Simulation summary

| Formula | Symmetry | Theory | Volume [Å³ per atom] | experimental value |
|---|---|---|---|---|
| RhGaGe | F$\bar{4}$3m, no. 216 | r²SCAN | 16.8 | - |
| BaSrSbI | R3m, no. 160 | r2SCAN+rVV10 | 42.5 | - |
| Zr$_4$MoZn$_3$ | P4/mmm, no. 123 | r²SCAN | 18.5 | - |
| Sc$_2$AgAu$_3$ | P4mm, no. 99 | r²SCAN | 18.4 | - |
| TiIrS$_4$ | P2/m, no. 10 | r2SCAN+rVV10 | 18.2 | - |
| NbPt6Al | P4/mmm | r²SCAN | 15.2 | - |
| Gd$_3$Te$_2$Se$_2$ | C2/m, no. 12 | r2SCAN+rVV10 | 30.9 | - |
| La$_4$Ag$_3$Au | P4/mmm, no. 123 | r²SCAN | 27.6 | - |
| TlDyS$_2$ | R$\bar{3}$m, no. 166 | r2SCAN+rVV10 | 25.6 | - |
| Ag$_2$PtF$_6$ | P4$_2$/mnm, no. 136 | r²SCAN | 15.6 | - |
| Ag$_4$Ni$_2$F$_9$ | C2/c, no. 15 | r2SCAN+U | 14.0 | - |
| Ca2PdP | P21/m | r²SCAN | 22.9 | - |
| Sc$_3$IrGa$_5$ | P$\bar{6}$2m, no. 189 | r²SCAN | 17.4 | - |
| Pb$_6$In$_{10}$S$_{21}$ | C2/m, no. 12 | r²SCAN | 23.0 | volume = 22.53 Å³/atom (diffraction) |
| τ1-Fe$_3$Al$_3$Si$_2$ | - | r²SCAN | 12.5 | - |
| Ba2MgPt4Sn3 | P-4m2 | r²SCAN | 24.0 | - |